{"formula": "Cu₃Ni₃Ti₂", "sg": "Pmm2", "xc": "DFT-r2SCAN", "bulk modulus [GPa]": 184}
{"formula": "AlHf₂Si₂", "sg": "Immm", "xc": "DFT-r2SCAN", "density [g/cm³]": 8.81, "energy above competing phases [meV/atom]": 15, "cohesive energy [eV/atom]": 5.80, "states at Fermi level [per eV per atom]": 0.39}
{"formula": "CoGe₃Ho", "sg": "Cmmm", "case": "(110) facet, NM calculation", "xc": "DFT-r2SCAN", "surface energy [J/m2]": 1.32}
{"formula": "B1 CaO", "xc": "r2SCANh", "remark": "without LO-TO splitting", "highest zone-center phonon frequency [cm-1]": 289, "expt.": "highest zone-centre phonon 295 cm⁻¹ (infrared dielectric response)"}
{"formula": "CoCuS₄", "sg": "P2₁/c", "case": "(001) facet", "xc": "DFT-r2SCAN", "surface energy [J/m2]": 0.41}
{"formula": "Ba₂Cu₂O₁₀PtSrY₂", "sg": "C2/m", "xc": "Boltzmann equation in r2SCAN+U", "remark": "without scattering by spins", "ratio of the best direction's lattice thermal conductivity to the worst's at 300 K by the Boltzmann equation in r2SCAN+U": 1.53, "lattice thermal conductivity in its worst direction at 300 K by the Boltzmann equation in r2SCAN+U [W/(m K)]": 2.93, "mean lattice thermal conductivity in r2SCAN+U at 300 K [W/(m K)]": 3.87}
{"formula": "half-Heusler NbRuSb", "sg": "F4̄3m", "case": "(210) facet", "xc": "DFT-r2SCAN", "surface energy [J/m2]": 2.16}
{"formula": "Fe₂HgSc₆", "sg": "Immm", "xc": "DFT-r2SCAN", "mean screening shift of Sc 2p3/2 [eV]": -0.13}
{"formula": "BaGe3O4", "sg": "P-62c", "case": "temperature: 300", "xc": "DFT-HSE06", "lattice thermal conductivity in its best direction at 300 K by the Boltzmann equation in HSE06 [W/(m K)]": 12.34, "mean lattice thermal conductivity with one isotope of each element at 300 K by the Boltzmann equation in HSE06 [W/(m K)]": 5.79, "share of the heat-carrying phonons' scattering that is by four-phonon collisions at 300 K by the Boltzmann equation in HSE06 [%]": 5.5, "free path beyond which half of the heat is carried at 300 K by the Boltzmann equation in HSE06 [nm]": 58.9, "lattice thermal conductivity along a at 300 K by the Boltzmann equation in HSE06 [W/(m K)]": 2.44, "lattice thermal conductivity along b at 300 K by the Boltzmann equation in HSE06 [W/(m K)]": 2.44}
{"formula": "Ca₃In₂O₆", "sg": "Pmc2₁", "xc": "r2SCAN with independent particles and HSE06's gap, at long wavelengths", "long-wave birefringence by independent particles": 0.036, "long-wave refractive index by independent particles": 1.91}
{"formula": "As₂O₈Zn₃", "sg": "P2₁/c", "xc": "DFT-HSE06", "calculated least direct gap [eV]": 4.25}
{"formula": "KSi", "sg": "I4₁/acd", "xc": "DFT-r2SCAN", "lattice thermal conductivity along a at 300 K by the Boltzmann equation in r2SCAN [W/(m K)]": 0.69, "lattice thermal conductivity along b at 300 K by the Boltzmann equation in r2SCAN [W/(m K)]": 0.69, "lattice thermal conductivity along c at 300 K by the Boltzmann equation in r2SCAN [W/(m K)]": 0.59, "free path beyond which half of the heat is carried at 300 K by the Boltzmann equation in r2SCAN [nm]": 10.2, "mean lattice thermal conductivity with one isotope of each element at 300 K by the Boltzmann equation in r2SCAN [W/(m K)]": 0.66, "share of the heat-carrying phonons' scattering that is by four-phonon collisions at 300 K by the Boltzmann equation in r2SCAN [%]": 10.5}
{"formula": "BCrF₅", "sg": "C2/c", "xc": "r2SCAN+U", "calculated least direct gap [eV]": 2.17}
{"formula": "B₃CrMn", "sg": "Cmcm", "xc": "DFT-r2SCAN", "formation energy [eV/atom]": -0.40}
{"formula": "ferroelectric orthorhombic HfO₂", "xc": "the Bethe-Salpeter equation (on r2SCAN's bands)", "binding energy of the lowest singlet exciton by the Bethe-Salpeter equation [eV]": 0.721, "height of the lowest singlet exciton above the lowest triplet [meV]": 55.8, "best-polarised oscillator strength of the first bright exciton [per nm³]": 1.7, "total oscillator strength of the first bright exciton [per nm³]": 0.58, "separation of the lowest singlet from the first that isn't dark [meV]": 10, "height of the first bright exciton above the lowest singlet [meV]": 10}
{"formula": "AgSnSe2", "sg": "R-3m", "xc": "r2SCAN+rVV10", "volume [Å³/atom]": 22.7}
{"formula": "AsTeTh₂", "sg": "R3̄m", "xc": "r2SCAN+rVV10", "bulk modulus [GPa]": 91}
{"formula": "IrSeSn", "sg": "P2₁/c", "xc": "DFT-r2SCAN", "volume [Å³/atom]": 20.4}
{"formula": "Fe₂InSc₆", "sg": "Immm", "xc": "DFT-r2SCAN", "shear modulus [GPa]": 36, "Young's modulus [GPa]": 92}
{"formula": "chalcopyrite AgGaS₂", "xc": "r2SCAN+rVV10 with independent particles and HSE06's gap, at long wavelengths", "long-wave birefringence by independent particles": 0.059, "long-wave refractive index by independent particles": 2.44, "expt.": "size of the birefringence 0.054 (ne < no), refractive index 2.4 (chalcopyrite)"}
{"formula": "BCeIrPt₂", "sg": "P4mm", "xc": "DFT-r2SCAN", "formation energy [eV/atom]": -0.87}
{"formula": "dimorphite (As4S3)", "sg": "Pnma", "xc": "r2SCAN+rVV10", "density [g/cm³]": 3.60, "energy above competing phases [meV/atom]": 14, "cohesive energy [eV/atom]": 3.19, "expt.": "density 3.55 g/cm³ (α-dimorphite, directly measured density)"}
{"formula": "BaSr(O2)2", "sg": "C2/m", "xc": "r2SCAN+rVV10", "formation energy [eV/atom]": -2.13}
{"formula": "CdZnTe2", "sg": "I-42d", "xc": "r2SCAN+rVV10", "shear modulus [GPa]": 19, "Young's modulus [GPa]": 49}